Simulation summary

GaMnH3 in Pm-3m by DFT (r2SCAN) => volume 9.5 Å³/atom
MnP-type tungsten monophosphide by DFT (r2SCAN) => volume 14.5 Å³/atom; vs experiment: volume = 14.39 Å³/atom (diffraction)
Ti4NbTc in C2/m by DFT (r2SCAN) => volume 16.6 Å³/atom
Cu6SnWSe8 in F-43m by DFT (r2SCAN) => volume 22.5 Å³/atom